1. BeLiNaF4 (space group Pnma): HSE06 theoretical bandgap 10.0 eV
2. ScGa3O6 (space group R3): an optimally tuned hybrid with spin-orbit coupling theoretical bandgap 5.9 eV
3. NaRb3F4 (space group R-3m): HSE06 theoretical bandgap 7.7 eV
4. CdLaKO3 (space group R3m): HSE06 theoretical bandgap 3.0 eV
5. HgLi2Cl2 (space group I4/mmm): HSE06 theoretical bandgap 1.8 eV
6. Ga2MgTe4 (space group I-42m): DD-RSH-CAM with spin-orbit coupling theoretical bandgap 1.4 eV
7. SnCsBr2Cl (space group P4/mmm): HSE06 theoretical bandgap 0.7 eV; vs measured: SnCsBr2Cl (alloy, Pm-3m): band gap = 2.1 eV (diffuse reflectance)
8. cubic perovskite PbMoO3 (space group Pm-3m): r2SCAN theoretical bandgap 0.0 eV
9. YCsTe2 (space group R3m): HSE06 theoretical bandgap 2.0 eV
10. Lu2CCl2 (space group R-3m): GW (G0W0@r2SCAN) theoretical bandgap 1.9 eV
11. NaCsO (space group Pmn21): G0W0 with spin-orbit coupling theoretical bandgap 3.4 eV
12. Tl7Tb (space group P4/mmm): r2SCAN (remark: 4f levels left out) theoretical bandgap 0.0 eV
13. CdCs2H4 (space group I4/mmm): r2SCAN+rVV10 theoretical bandgap 2.2 eV
14. CsCl-type TlCl: an optimally tuned hybrid with spin-orbit coupling theoretical bandgap 2.9 eV; vs measured: band gap = 3.2 eV (cubic)
15. LiF (space group P63/mmc): r2SCAN theoretical bandgap 9.7 eV; vs measured: LiF (Fm-3m): band gap = 13.6 eV (direct)
16. PtCaSi3 (space group I4mm): r2SCAN theoretical bandgap 0.0 eV; vs measured: band gap = 0 eV (a metal, no gap)